Simulation summary

orthorhombic BeSbAs (space group No. 33) | HSE06 | calculated band-gap energy: 0.7 eV
orthorhombic CsPbCl2F (space group No. 38) | r2SCAN+rVV10 | highest piezoelectric coupling k² for thickness-longitudinal vibration: 0.9 % | maximum longitudinal piezoelectric strain coefficient: 11.0 pC/N | e_33,max: 0.23 C m⁻² | largest g_33 over all crystal orientations: 82.1 mV m/N | hydrostatic piezoelectric strain constant: 3.9 pC/N | max. piezoelectric shear coefficient d_shear: 24.3 pC/N
monoclinic ordered GeI0.5Cl1.5 (space group No. 8), gap: HSE06, wavelength: 589, thickness: 500 | r²SCAN | calculated Kane energy parameter of the lowest vertical band-to-band transition: 2.40 eV
monoclinic tetratitanium heptoxide (Ti4O7) (space group No. 12) | r2SCAN+U | calculated band-gap energy: 0.6 eV; vs experiment: Ti4O7 (phase not stated): optical gap = 0.25 eV (low-temperature phase, approximate, optical absorption onset)
tetragonal Na2Ba2OTe2 (space group No. 139) | r2SCAN+rVV10 | volume per atom: 30 Å3/atom
orthorhombic Ra2ZrSe4 (radium zirconium selenide) (space group No. 62) | r²SCAN | ion-clamped dielectric constant: 5.34
AgZnGaTe3 (space group C2221) | r2SCAN+rVV10 | formation enthalpy: -0.4 eV per atom
Cs2SnS3 (space group Cmcm) | r2SCAN+rVV10 | D_calc: 4.00 g/cm^3 | E_compound − E_competing phases: 26 meV atom⁻¹ | energy of cohesion: 3.51 eV per atom
orthorhombic antimony trifluoride (SbF3) (space group No. 40) | rev-vdW-DF2 | volume per atom: 16 Å3/atom; vs experiment: volume = 16.76 Å³/atom (diffraction)
LiCoF4 (space group Cmmm) | r²SCAN | formation enthalpy: -2.5 eV per atom
RhIr7 (space group Fm-3m) | r²SCAN | volume per atom: 14 Å3/atom
BaPb2S3 (space group Immm) | r2SCAN+rVV10 | heavier-carrier mean m*: 0.40 m₀
monoclinic tritellurium dichloride (Te3Cl2) (space group No. 13) | HSE06 | calculated band-gap energy: 1.6 eV; vs experiment: Te3Cl2 (P21/c): band gap = 1.35 eV (single crystal, electrical conductivity vs temperature)
LiGeBr3 (space group R-3), gap: G0W0, wavelength: 589, thickness: 500 | r2SCAN+rVV10 with independent particles and G0W0's gap | spread of the absorption onset energy E_onset between polarisations: 0.27 eV | α(589 nm): 0.00 per μm | photovoltaic efficiency limit for an absorber thickness of 500 nm: 0.0 % | high-frequency dielectric constant ε_∞ in the independent-particle approximation: 4.43 | Abbe number V_d: 20.5
rhombohedral gallium oxyhydroxide (GaO(OH)) (space group No. 160) | r2SCAN+D4 | E_nonpolar − E_polar: 12.9 meV atom⁻¹ | energy barrier for polarization reversal: 12.9 meV atom⁻¹
orthorhombic LaLuAg2Te4 (lanthanum lutetium silver telluride) (space group No. 35) | r2SCAN+rVV10 | volume per atom: 30 Å3/atom
rock-salt HfN (space group Fm-3m) | r²SCAN | resistivity ρ at 300 K: 16 uOhm cm; vs experiment: resistivity = 32 μΩ cm (300 K)
orthorhombic BaY2Te4 (barium yttrium telluride) (space group No. 62) | HSE06 | calculated band-gap energy: 1.4 eV
rhombohedral LiCdInS2 (lithium cadmium indium sulfide) (space group No. 160) | PBEsol | D_calc: 4.63 g/cm^3
cubic LiMgPdSi (lithium magnesium palladium silicide) (space group No. 216) | r²SCAN | spectral width of the transparent region above the lowest plasmon frequency: 0.41 eV | spectral bandwidth of optical hyperbolicity: 0.00 eV | chroma: 60 | CIELAB lightness: 49 | a* (+ red, − green): 57 | b* component in CIE L*a*b* color space: -18
tetragonal silver tetraiodomercurate (Ag2HgI4) (space group No. 82) | an independent-particle absorption spectrum (r2SCAN+rVV10, shifted to HSE06's gap) | optical absorption edge taken at α = 1 μm⁻¹: 2.24 eV | high-frequency dielectric constant ε_∞ in the independent-particle approximation: 5.18 | spread of the absorption onset energy E_onset between polarisations: 0.06 eV | calculated energy of the absorption threshold above the fundamental gap: 0.03 eV
tetragonal ordered NaAgBr1.5Cl0.5 (space group No. 123) | PBEsol | ion-clamped dielectric constant: 4.50 | lowest optical phonon frequency ω_opt(Γ): 19 1/cm | maximum phonon frequency ω_max at Γ (with NAC): 216 1/cm | Ag vibrational wavenumber (in phase with its own images): 53 1/cm
tetragonal HfNi4P2 (hafnium nickel phosphide) (space group No. 136), wavelength: 633, thickness: 10 | PBEsol | minimum plasma energy over polarizations: 3.22 eV | second-highest principal plasma energy divided by the highest: 0.89 | R at 633 nm: 47 % | plasmonic figure of merit −ε′/ε″ at 633 nm: 0.08 | CIELAB lightness: 72 | a* (+ red, − green): 1
TiSi2-type titanium digermanide | r2SCAN, from the optical spectrum | free-carrier plasma energy: 5.03 eV
rhombohedral GeF3 (space group No. 148) | r²SCAN | formation enthalpy: -2.4 eV per atom
tetragonal Y2Sc3S2 (yttrium scandium sulfide) (space group No. 139) | r²SCAN | total magnetic moment per atom: 0.0 μB/atom
tetragonal cesium tetrabromopalladate(II) (Cs2PdBr4) (space group No. 123) | r2SCAN+rVV10 | formation enthalpy: -1.4 eV per atom
cubic intermetallic LiLaPd2 (space group No. 225) | PBEsol | total magnetic moment per atom: 0.0 μB/atom
Rb2ThF6 (space group P-62m) | HSE06 | calculated lowest direct bandgap: 8.88 eV
hexagonal SrAgP (strontium silver phosphide) (space group No. 187) | HSE06 | calculated band-gap energy: 0.0 eV
Sc2TiPt3 (space group Cmmm) | r²SCAN | total magnetic moment per atom: 0.0 μB/atom
trigonal Ge2TeI2 (space group No. 164) | r2SCAN+rVV10 | effective hole mass m_h* along the direction of largest mass: 0.97 m₀ | energy separation between the highest and second-highest valence bands at the VBM k-point: 1.36 eV | minimum energy separation to the next conduction band for states near the CBM: 0.00 eV | smallest separation ΔE_min to the next band for near-edge hole states: 1.05 eV | average in-plane electron effective mass: 0.52 m₀